DFT results

When the (001) surface of ZrTa2N (space group P4/nmm) is calculated with r2SCAN meta-GGA (remark: on (001), O next to Zr, H to N), the r2SCAN dissociative adsorption energy of H2O (adjacent fragments) is -1.01 eV.

We ran the study of adsorption in HSE06+D4 (starting from r2SCAN's structures) on the (100) facet of K2AgAs (space group Cmcm) and found that its CO adsorption energy (HSE06+D4) is -0.37 eV.

When Cu20O8(NO4)(AsO4)7 (space group P1) is calculated with r2SCAN+U, the crystallographic density Dx is 5.24 g/cm3 and the energy relative to the most stable decomposition products is 47 meV atom⁻¹.

When LiNi2F5 (space group Cmcm) is calculated with r2SCAN meta-GGA, the enthalpy of formation is -2.42 eV per atom.

When the (001) facet of DyHf4N6 (space group Cmcm) is calculated with r2SCAN meta-GGA, the specific surface energy is 2.01 J/m².

When HfSbTe (space group Immm) is calculated with r2SCAN+rVV10, the lowest formation energy of an AB + BA antisite defect pair is 0.74 eV.

We ran r2SCAN+rVV10 (on a learned potential's structures, which DFT didn't relax again where its forces were small, with any size correction from that potential's own relaxations) on PbGe2I6 (space group R-3m) (remark: here with no correction for the supercell's size) and found that its Em(V_I) along the lowest-barrier path is 0.66 eV.

When 24R-SiC (space group R3m) is calculated with HISS, the HISS-predicted energy gap is 3.13 eV and the theoretical difference between the lowest direct and fundamental band gaps (E_dir − Eg) in HISS is 1.28 eV. Experiment gives it a band gap of 2.73 eV (24R, indirect, exciton energy gap, free-exciton binding energy not added, low temperature, optical absorption and luminescence).

We ran the study of doping limits (r2SCAN+rVV10, against HSE06's band edges) on SbAs3Te6 (space group P21/m) and found that its n-type doping limit below the CBM is 0.25 eV and its p-type doping limit above the VBM is -0.06 eV.

When Ca8La8CdCo7Nb8O48 (space group P1) is calculated with r2SCAN+U, the modulus of rigidity (G) is 65 GPa and the Young modulus is 172 GPa.

We ran r2SCAN meta-GGA on LaAg4In3(SeO4)8 (space group C2/m) and found that its enthalpy of formation is -0.99 eV per atom.

When laitakarite (Bi4Se2S) is calculated with r2SCAN+D4, the bulk modulus is 34 GPa.

When Mg4Ag5In (space group R-3m) is calculated with r2SCAN meta-GGA, the crystallographic density Dx is 6.81 g/cm3, the energy relative to the most stable decomposition products is 0 meV atom⁻¹, the cohesive energy (E_coh) is 2.55 eV per atom and the N(EF) is 0.24 per eV per atom.

We ran RPBE on the (013) surface of Co2Ge (space group Pnma) (slab: large) and found that its O adsorption energy (RPBE) is 0.208 eV.

We ran r2SCAN meta-GGA on Fe2IrGa (space group F-43m) and found that its maximum local magnetic moment is 2.98 μB, its saturation magnetization is 1.30 T, its magnitude of the spin polarisation of the Fermi-level density of states is 45 % and its energy of the lowest non-ferromagnetic order relative to the ferromagnetic state is 128 meV per magnetic atom.

When DyNbO4 (space group C2/c) is calculated with HSE06 hybrid DFT (remark: 4f levels left out), the theoretical Eg^dir is 5.37 eV. In experiments on DyNbO4 (C2/c), the optical gap is 4.93 eV (from a fit with excitons, not a Tauc plot, at room temperature, by diffuse reflectance, on a powder).

We ran RPA, on RPBE's structures on the (010) facet of Sr2AuP (space group P21/m) (remark: relaxed again to a volume 8% larger than its try's) and found that its RPA adsorption energy of CO is -0.31 eV.

We ran r2SCAN, against HSE06's band edges on a Sb_Si center in high-temperature BaSiO3 and found that its donor transition level below the conduction band minimum is 3.20 eV, its energy of the defect's acceptor level (E_VBM = 0) is 3.21 eV and its distance of the deepest charge transition level from the closer band edge is 3.18 eV.

When the (110) facet of MgHgSi2P4 (space group I-4) is calculated with r2SCAN+rVV10, the specific surface energy is 0.95 J/m².

We ran r2SCAN meta-GGA on the (11-2) facet of Cu2MgSiSe3S (space group Cm) and found that its specific surface energy is 0.50 J/m².

We ran HSE06 hybrid DFT on NaGaSi2O6 (space group C2/c) and found that its theoretical electronic band gap is 6.41 eV.

We ran r2SCAN meta-GGA on the (100) facet of orthorhombic BiMnO3 and found that its specific surface energy is 0.69 J/m².

We ran HSE06 hybrid DFT on SrSi2O5 (space group Cmce) and found that its magnetic moment is 0.00 Bohr magnetons per atom.

We ran r2SCAN meta-GGA on SrZn2 (space group Imma) and found that its magnetic moment is 0.00 Bohr magnetons per atom.

We ran r2SCAN meta-GGA on the (114) surface of Nb4W5 (space group I4/mmm) and found that its specific surface energy is 3.27 J/m².

When BiCuOTe (space group P4/nmm) is calculated with r2SCANh, the theoretical Eg^dir is 0.82 eV, the crystallographic density Dx is 8.90 g/cm3 and the energy relative to the most stable decomposition products is 12 meV atom⁻¹.

We ran an estimate of Ce³⁺'s light (r2SCAN+U ΔSCF and a learned potential's force constants) on kilchoanite (Ca3Si2O7) and found that its estimated Ce³⁺ Stokes shift is 0.30 eV and its estimated PL linewidth of each Ce(III) doublet component at T = 300 K is 230 meV.

When the (2-1-16) surface of Ag3SnTe3 (space group R-3) is calculated with r2SCAN meta-GGA, the specific surface energy is 0.27 J/m².

When Ba(BrO3)2 (space group C2/c) is calculated with a search for surface states (r2SCAN) (remark: may differ on a face or cut of like energy), the theoretical in-gap extent of unoccupied surface states below the bulk CBM is 0.04 eV, the theoretical extension of filled surface states into the gap from the valence band edge is 0.07 eV and the theoretical total in-gap energy width of surface states is 0.11 eV.

We ran DFT (PBEsol) on BaCrF4 (space group I4/mcm) and found that its enthalpy of formation is -3.04 eV per atom.

We ran r2SCAN meta-GGA on UAl4 (space group Imma) and found that its enthalpy of formation is -0.23 eV per atom. Experimentally, it has a formation enthalpy of -126 kJ/mol, or -0.262 eV per atom (give or take 0.028, at 298 K, by solution calorimetry in liquid aluminium).

When Nd6InSi2 (space group Immm) is calculated with r2SCAN meta-GGA, the atomic volume is 29.5 A^3/atom.